First-principles data

Calculations on β-K3AlF6 [I4/m] with optB88-vdW yield a lattice constant a of 13.297 Å and a lattice constant c of 8.597 Å.

As measured, MnSe2 (Pa-3) has a = 6.43 Å (cubic). Calculations on pyrite-type MnSe₂ with RPBE yield a lattice constant a of 6.471 Å.

In the lab, Nd2Te3 (Pnma) shows a = 12.186, b = 4.387, c = 11.869 Å (153 K, diffraction, on the paper's own axes). With LAK, we obtain for orthorhombic Nd₂Te₃ [Pnma, No. 62] a lattice constant a of 12.547 Å, a lattice constant b of 4.504 Å and a lattice constant c of 12.352 Å.

When RhSe2 (Pa-3) is measured, a = 5.964 Å (C2). With BEEF-vdW, we obtain for pyrite-type RhSe₂ a lattice constant a of 6.141 Å.

In the lab, AlC3Ta4 (P63/mmc) shows a = 3.087, c = 23.7 Å (β (413 MAX phase)). Calculations on AlC₃Ta₄ MAX phase with HSE06+D3 yield a lattice constant a of 3.049 Å and a lattice constant c of 24.292 Å.

In the lab, HfMo2 (Fd-3m) shows a = 7.577 Å (diffraction). Calculations on HfMo2 [Fd-3m] with vdW-DF-cx yield a lattice constant a of 7.498 Å.

In the lab, Hf2La2O7 (Fd-3m) shows a = 10.764 Å (pyrochlore, powder, calcined at 1300 °C, synchrotron XRD). Calculations on Hf₂La₂O₇ pyrochlore with MS2 yield a lattice constant a of 10.728 Å.

Measurements on CdIn2S4 (Fd-3m) find a = 10.797 Å (spinel). Calculations on cubic CdIn₂S₄ [Fd3̄m, No. 227] with HSEsol yield a lattice constant a of 10.802 Å.

When O5S2Sm2Ti2 (I4/mmm) is measured, a = 3.819, c = 22.964 Å (diffraction). With RPBE, we obtain for tetragonal O₅S₂Sm₂Ti₂ [I4/mmm, No. 139] a lattice constant a of 3.862 Å and a lattice constant c of 23.513 Å.

In the lab, As2S3 (P21/c) shows a = 4.22, b = 9.57, c = 11.46 Å (monoclinic layered orpiment, powder XRD, on the paper's own axes). Calculations on orpiment (As2S3) [P21/c] with revPBE+D3 yield a lattice constant a of 3.905 Å, a lattice constant b of 9.124 Å, a lattice constant c of 12.164 Å and a cell angle β of 108.30 degrees.

In the lab, Cl2Sn (Pnma) shows a = 7.793, b = 4.43, c = 9.207 Å (diffraction, on the paper's own axes). With revPBE+D3, we obtain for cotunnite-type Cl₂Sn [Pnma, No. 62] a lattice constant a of 7.682 Å, a lattice constant b of 4.408 Å and a lattice constant c of 9.141 Å.

Experimentally, CrK2O4 (Pnma) has a = 5.92 Å (oP28, on the paper's own axes). Calculations on β-CrK₂O₄ with optB86b-vdW yield a lattice constant a of 7.631 Å, a lattice constant b of 5.840 Å and a lattice constant c of 10.322 Å.